Simulation summary

## rhombohedral SrMgTe2 in R-3m
r2SCAN+rVV10 results
calculated energy gap: 2.2 eV

## tetragonal SrTe3 in P4/mmm
HSE06 results
calculated energy gap: 0.0 eV

## trigonal Sc2AlF9 in P-3m1
HSE06 results
calculated energy gap: 9.0 eV

## monoclinic SrMn3(BO3)4 in C2
HSE06 results
calculated energy gap: 0.9 eV

## trigonal CsInVCl6 in P312
HSE06 results
calculated energy gap: 3.0 eV

## rhombohedral TlPrIn2I6 in R3
HSE06 results
remark: 4f levels left out
calculated energy gap: 2.9 eV

## Sr2YCu4O8 in Cmmm
HSE06 results
calculated energy gap: 0.0 eV

## orthorhombic BaEuZnS3 in Cmcm
HSE06 results
calculated energy gap: 1.1 eV

## monoclinic Fe(HF2)F2 in C2/c
HSE06 results
calculated energy gap: 5.2 eV

## monoclinic Fe2PdCl6 in C2/c
r2SCAN+U+rVV10 results
calculated energy gap: 1.3 eV

## monoclinic C8H16Au2N8Ni in C2/m
HSE06 results
calculated energy gap: 2.7 eV

## hexagonal Pu2H3Se in P63/mmc
HSE06 results
calculated energy gap: 0.8 eV

## cubic Sc3InS in Pm-3m
r²SCAN results
calculated energy gap: 0.0 eV

## BiIn2TaO8 in Cmmm
HSE06 results
calculated energy gap: 1.7 eV

## monoclinic Ti4PtIn in C2/m
r²SCAN results
calculated energy gap: 0.0 eV

## WMoSe4 in P-6m2
HSE06 results
calculated energy gap: 1.4 eV
experimental value: Mo0.5W0.5Se2 (monolayer, P63/mmc): optical gap 1.65 eV (monolayer, 12 K, photoluminescence)